DFT results

TASK gives Ag3In4Sn intermetallic (P3m1, trigonal) (remark: doubtful) a density of states N(E) averaged over approximately E_F ± 0.4 eV of 0.327 states/eV per atom.
SevenNet-0 (machine-learned potential) predicts that a Zn-for-Ge substitution in V6GeSb (Pm-3, cubic) (site fraction 1/4) has a substitution energy of 1.08 eV.
PBEsol gives LiRuO3 (R3c) a bulk elastic modulus of 164 GPa.
As measured, SnHgCu2Se4 (I-42m) has a volume of 24.25 Å³/atom (diffraction). optB88-vdW predicts that stannite-type SnHgCu2Se4 has a cell volume per atom of 26.2 Å3/atom.
MACE-MPA-0 (machine-learned potential) predicts that FeCoPtNi intermetallic (R3m, rhombohedral) has a lowest Γ-point phonon frequency excluding acoustic modes (imaginary reported as negative) of 66.51 cm-1.
r2SCAN+D3(BJ) gives NbSiSe (P4/nmm, tetragonal) a lattice parameter a of 3.421 angstrom, a c lattice constant of 9.335 angstrom, a calculated density of 6.078 g/cm3, a mean NN distance of 2.583 angstrom and an avg. interlayer spacing of 9.335 angstrom.
r2SCAN0 gives a Ga-for-In substitution (next to 4 Sb) in ordered In0.5Al0.5As0.25Sb0.75 (Pm, monoclinic) (site fraction 1/8) a computed max. energy gap near E_F of 1.390 eV and a computed energy gap between occupied and unoccupied states of 1.390 eV.
LDA predicts that a Ga-for-Zn substitution in ordered Mg0.5Hg0.25Zn0.25Te (P-4m2, tetragonal) (site fraction 1/4) (remark: doubtful) has a M_tot per cell of 0.406 Bohr magnetons and a largest on-site spin moment of 0.087 Bohr magnetons.
PBEsol+DMFT predicts that Mn2IrGa intermetallic (P4/mmm, tetragonal) (remark: not the ground state) has a maximum PM-phase persistent d-shell moment of 2.931 Bohr magnetons and a largest unscreened (instantaneous) d-shell local moment of 3.238 Bohr magnetons.
PET-OMat-S (machine-learned potential) predicts that the magnesium manganese fluoride MgMnF4 (C2/c, monoclinic) has a lowest Γ-point phonon frequency excluding acoustic modes (imaginary reported as negative) of 118.4 cm-1.
HSE06 predicts that the (11-20) facet of platinum zinc aluminum silicide Pt2Zn4AlSi (P-6m2, hexagonal) (10.4 Å thick film) (remark: doubtful: it includes the strain energy of another functional's geometry) has a surface energy σ of 1.30 J/m2.
PET-OMat-S (machine-learned potential) gives the vanadium zinc aluminum carbide V4ZnAlC2 (P-6m2, hexagonal) a Hill shear modulus of 106.5 GPa, a Young's modulus E in the Hill approximation of 259.8 GPa, an elastic constant C11 of 298.3 GPa, an elastic constant C12 of 84.62 GPa, an elastic constant C13 of 90.05 GPa and an elastic constant C33 of 267.0 GPa.
RS-DDH predicts that the yttrium scandium indium nitride YSc4InN6 (P3m1, trigonal) has a computed max. energy gap near E_F of 1.191 eV and a computed energy gap between occupied and unoccupied states of 1.191 eV.
r2SCAN+SOC predicts that a C-for-N substitution in titanium rhodium nitride Ti2RhN (R-3m, rhombohedral) (site fraction 1/7) has a density of states N(E) averaged over approximately E_F ± 0.4 eV of 0.653 states/eV per atom.
MACE-MPA-0 (machine-learned potential) predicts that La2Lu4IrTe2 (Amm2) has a cell volume per atom of 27.8 Å3/atom.
r2SCAN gives a (010) thin film of dichromium boride (Cr2B) (thickness: approx. 7 Å) a workfunction of 3.94 eV.
PBEsol gives a Cu-for-Fe substitution (next to 1 B, 4 Fe, 1 Nb and 4 Ta) in ordered Ta0.5Nb0.5FeB (Amm2, orthorhombic) (site fraction 1/10) a substitution energy of 0.53 eV.
r2SCAN+D3(BJ) predicts that a two-dimensional crystal of Hf3S4Te2 (C2/m, monoclinic) (2-layer stack) has a mean NN distance of 2.595 angstrom, a height difference Δz between the highest and lowest atoms of 10.41 angstrom and an avg. interlayer spacing of 6.585 angstrom.
PBEsol predicts that MgNbRuAl intermetallic (F-43m, cubic) has a lowest Γ-point phonon frequency excluding acoustic modes (imaginary reported as negative) of 186.9 cm-1.
r2SCAN+D3(BJ) predicts that MoW2SeS3Te2 (Cm, monoclinic) has a ΔH_f of -0.65 eV atom⁻¹.
PBEsol predicts that a Sn-for-As substitution in Ca5As4P4 (C2/m, monoclinic) (site fraction 1/8) (remark: doubtful) has a M_tot per cell of 0.333 Bohr magnetons and a largest on-site spin moment of 0.057 Bohr magnetons.
r2SCAN+D3(BJ) gives the (010) surface of Ga3AlBAs5 (Cm) (5.8 Å film) an electron affinity of 4.96 eV.
rVV10 gives Pd3NiSe8 (C2/m) a lowest Γ-point phonon frequency excluding acoustic modes (imaginary reported as negative) of 78.62 cm-1.
OFR2 gives ZrP2O6F2 (P-3m1, trigonal) (remark: doubtful) an orientationally averaged effective hole mass (harmonic average) of 2.284 m₀.
r2SCAN gives the (110) facet of FePt5Zn4 intermetallic (P4/mmm, tetragonal) (7.9 Å thick film) a surface energy σ of 1.89 J/m2.
MS1 predicts that the scandium hafnium nitride ScHf4N5 (R-3m, rhombohedral) has a density of states N(E) averaged over approximately E_F ± 0.4 eV of 0.256 states/eV per atom.
PBEsol predicts that SrPtIn intermetallic (Pnma, orthorhombic) has a density of states N(E) averaged over approximately E_F ± 0.4 eV of 0.514 states/eV per atom.
PET-OMat-S (machine-learned potential) gives an Au-for-Pt substitution (site 1 of 3) in lanthanum platinum aluminum silicide La2Pt4Al3Si (P-4m2, tetragonal) (site fraction 1/16) a substitution energy of 0.89 eV.
r2SCAN gives Al substituting for Sn in In2SnTeO8 (Cmmm) (1 in 4) a lattice parameter a of 6.639 angstrom, a b lattice parameter of 6.940 angstrom, a c lattice constant of 6.370 angstrom, a ⟨d⟩ from the doped site to its 6 NNs of 1.970 angstrom and a per-atom volume change ΔV/V_0 of -1.279 %.
HISS predicts that Sb substituting for Ta (site 4 of 4) in a sheet of Ta4WSe10 (1 in 8) has a density of states N(E) averaged over approximately E_F ± 0.4 eV of 0.240 states/eV per atom.
r2SCAN predicts that a Cu-for-Au substitution in B11 AuTi (P4/nmm, tetragonal) (site fraction 1/16) has a substitution energy of 0.73 eV.
MACE-MPA-0 (machine-learned potential) predicts that the (100) facet of potassium cadmium chloride K2CdCl4 (C2/m, monoclinic) (17.2 Å thick film) has a surface energy σ of 0.20 J/m2.